First-principles data

Formula, Symmetry, System, Functional, Remark, Result, lab value
3R-molybdenum diselenide, -, "uniaxial ε_[11-20] = -3%, ε_⊥ = 0", M11, -, calculated band gap 5.56 eV, "MoSe2 (R3m): optical gap = 1.54 eV (nanostructure, 1 layer, photoluminescence)"
rhombohedral MgCN2 (magnesium cyanamide), R-3m, -, DFT-HSE06, -, calculated smallest direct gap 5.873 eV, -
cubic Co5In3, Im-3m, -, DFT-r2SCAN, -, density 9.376 g/cm³; mean distance to the nearest neighbour 2.639 Å; lattice constant a 6.095 Å; mean distance from In to its 8 nearest neighbours 2.639 Å, -
rock-salt aluminum nitride, -, under an applied pressure of 20 GPa, PBEsol on HSE06 bands + spin-orbit coupling, -, electron mobility at 300 K (mean over directions) 970.4 cm²/(V s); hole mobility at 300 K (mean over directions) 96.25 cm²/(V s), "AlN (P63mc) at ambient pressure: electron mobility = 426 cm²/(V s); AlN (wurtzite, P63mc) at ambient pressure: hole mobility = 14 cm²/(V s) (300 K, intrinsic)"
tetragonal Cs3AgAuCl2Br3, I4mm, -, DFT (LDA), -, energy of formation -1.35 eV per atom, -
trigonal Ag2In3, P-3m1, -, MACE-MPA-0 (machine-learned potential), -, energy of formation 0.00 eV per atom, -
tetragonal SrNbNiAs2, I-4m2, -, PET-OMat-S (machine-learned potential), -, lowest optical phonon at the zone centre (negative if imaginary) 82.47 cm⁻¹, -
hexagonal BaAg2Ga3, P6/mmm, -, DFT-PBEsol, -, volume 20.8 Å³ per atom, -
Sc2S3, Immm, on the lattice of Sc2Se3, DFT-r2SCAN, -, calculated band gap 1.82 eV, "unstrained Sc2S3 (Fddd): band gap = 2.53 eV (powder, diffuse reflection spectroscopy)"
Hf2SnSe4Te2, P3m1, on the lattice of Hf2TiSe4Te2, rVV10, without LO-TO splitting, top optical phonon 219 cm⁻¹, -
tetragonal Sc4In2O, I4/mmm, -, MACE-MPA-0 (machine-learned potential), -, bulk modulus 65 GPa, -
orthorhombic SrCdZn2Sn, Imm2, -, DFT-PBEsol, -, resistivity at 300 K 21.1 μΩ cm, -
tetragonal Sc2CS, I-42d, -, DFT-PBEsol, doubtful, static permittivity 47.1, -
delafossite copper gallium oxide, R-3m, [0001] axis strained uniaxially by +1.6%, DFT-HSE06, -, calculated smallest direct gap 3.682 eV, "CuGaO2 (Pna21): optical gap = 1.47 eV (at an unstated temperature, by diffuse reflectance, on a powder)"
orthorhombic B2NP, Pmc2_1, (001)-plane biaxial strain: +2.4%, GFN1-xTB (tight binding), -, volume 9.2 Å³ per atom, -
trigonal LiScTe2, P-3m1, -, RPA@r²SCAN, -, energy of formation -1.38 eV per atom, -
Sc3Pd2Mg3Si, P-62m, -, PET-OMAD-S (machine-learned potential), doubtful: it relaxed to a cell whose proportions differ from the given one's by over 8%, lowest optical phonon at the zone centre (negative if imaginary) 85.76 cm⁻¹, -
rhombohedral NaAlS2, R-3m, -, B1WC, -, calculated smallest direct gap 2.101 eV, -
tetragonal EuRhSi, P4/nmm, -, optPBE-vdW, -, volume 20.6 Å³ per atom, -
La2AgSi, Fm-3m, -, MACE-MPA-0 (machine-learned potential), -, longitudinal speed of sound in a polycrystal 3.487 km/s; transverse speed of sound in a polycrystal 1.734 km/s; elastic Debye temperature 194.8 K, -
cubic CuGaC4N4, P-43m, -, DFT-r2SCAN, -, volume 19.6 Å³ per atom, -
rhombohedral WMoSi3C5, R3m, -, SG4, -, energy of formation 0.21 eV per atom, -
tetragonal BaSr2Mg, P4mm, cell parameters taken from BaSr2Zn, DFT-r2SCAN, -, "density of states within about 0.2 eV of the Fermi level 1.062 states/eV per atom; mean Fermi velocity 2.605 10⁵ m/s; Drude plasma energy (mean over directions) 2.692 eV; Drude plasma energy (in the basal plane) 2.684 eV; Drude plasma energy (along c) 2.709 eV; resistivity times mean free path, ρλ (mean over directions) 24.87 10⁻¹⁶ Ω m²", -
trigonal AlGa7N8, P3m1, -, PET-OMat-S (machine-learned potential), -, energy of mixing from AlN and GaN in the P63mc structure 2.215 meV/atom, -